First-principles data

[MS-B86bl] L12 Pt3Ge [Pm-3m, #221]: V/N = 14.9 Å3/atom
[SevenNet-l3i5 (machine-learned potential)] cubic Ta4Li3RbO12 [Im-3, #204]: V/N = 11.6 Å3/atom
[PBEsol+D3] Sr2Au2PAs [P-6m2], +1.2% uniaxial strain along [11-20]: V/N = 23.0 Å3/atom
[GGA-PBEsol] α-AgSbS2 [C2/c, #15], +1.2% equibiaxial strain in (100): V/N = 22.4 Å3/atom [lab value: unstrained AgSbS2 (C2/c): volume 23.17 Å³/atom (diffraction)]
[r2SCAN meta-GGA] rhombohedral CaSrNaKCl6 [R3, #146]: V/N = 29.7 Å3/atom
[r2SCAN meta-GGA] Ba3Mo2O9 [R-3m]: V/N = 14.1 Å3/atom
[rVV10] triclinic C6Al2Cl10N2S4 [P-1, #2]: V/N = 21.6 Å3/atom [lab value: volume 22.63 Å³/atom (293 K, diffraction)]
[GGA-PBE] tetragonal Tl5CrMg2B2 [P4/mbm, #127]: V/N = 22.6 Å3/atom
[PET-OMat-S (machine-learned potential)] Mg4Ce2PtCu [Amm2]: V/N = 22.6 Å3/atom
[HSE06 hybrid DFT] orthorhombic CuC2N3 [Pnma, #62] (remark: doubtful: it relaxed to a cell whose proportions differ from the given one's by over 8%): V/N = 17.5 Å3/atom
[PET-OMat-S (machine-learned potential)] cubic TaC: V/N = 11.2 Å3/atom [lab value: volume 11.04 Å³/atom (diffraction)]
[GGA-PBEsol] monoclinic In4AuAg2 [C2/m, #12]: V/N = 22.4 Å3/atom
[GGA-PBEsol] orthorhombic Ga4Co4TaTi3 [Pmm2, #25]: V/N = 13.4 Å3/atom
[PET-OMat-S (machine-learned potential)] monoclinic Cu5NiRu2 [C2/m, #12], under an applied pressure of 20 GPa: V/N = 11.4 Å3/atom
[GGA-PBEsol] monoclinic Ga4PAsBiSb [Pm, #6]: V/N = 25.5 Å3/atom
[SevenNet-l3i5 (machine-learned potential)] monoclinic Nb3TaN4 [P21/m, #11], under an applied pressure of 12 GPa: V/N = 10.7 Å3/atom
[SevenNet-l3i5 (machine-learned potential)] orthorhombic MoP2 [Cmc21, #36]: V/N = 14.9 Å3/atom
[MACE-MPA-0 (machine-learned potential)] hexagonal Ti3YN4 [P63/mmc, #194]: V/N = 10.6 Å3/atom
[GGA-PBEsol] Ca2V2Ni11Pd [I4/mmm], at 2 GPa: V/N = 12.2 Å3/atom
[r2SCAN meta-GGA] cubic Li3La3Sb4 [I-43d, #220]: V/N = 25.5 Å3/atom
[GGA-PBEsol] trigonal In5CuPd4 [P3m1, #156], +2% equibiaxial strain in (0001): V/N = 18.4 Å3/atom
[r2SCAN+D4] C28H18N2O2 [P21/c], at 3 GPa: V/N = 8.1 Å3/atom [lab value: C28H18N2O2 (P21/c) at ambient pressure: volume 9.75 Å³/atom (296 K, diffraction)]
[HISS] Mn4FePtNi4 [P4mm]: V/N = 13.4 Å3/atom
[GFN1-xTB (tight binding)] B1 InP, uniaxially strained by +0.8% along [110]: V/N = 20.1 Å3/atom [lab value: unstrained InP (F-43m): volume 25.27 Å³/atom (diffraction)]
[HSEsol] monoclinic CdAu2GeS3Se [Cm, #8]: V/N = 22.5 Å3/atom
[PET-MAD-S 1.6 (machine-learned potential)] tetragonal In3AgSb3 [I4mm, #107], under an applied pressure of 6 GPa (remark: doubtful: it relaxed to a cell whose proportions differ from the given one's by over 8%): V/N = 23.0 Å3/atom
[r2SCAN meta-GGA] Fe10CoPd [C2/m]: V/N = 12.1 Å3/atom
[PET-OMat-S (machine-learned potential)] monoclinic Al3Co2Fe7 [C2/m, #12]: V/N = 11.6 Å3/atom
[PET-OMAD-S (machine-learned potential)] monoclinic AlLiCu4 [C2/m, #12]: V/N = 11.9 Å3/atom
[DFT-LDA] orthorhombic Cd2BeTe3 [Cmc21, #36]: V/N = 28.3 Å3/atom
[PET-MAD-S 1.6 (machine-learned potential)] orthorhombic Sn2Ir2Mg [Pmmn, #59]: V/N = 18.8 Å3/atom
[BEEF-vdW] rhombohedral TaS2 [R-3m, #166], uniaxially strained by -2% along [11-20]: V/N = 21.0 Å3/atom [lab value: unstrained TaS2 (Fmm2): volume 35.06 Å³/atom (diffraction)]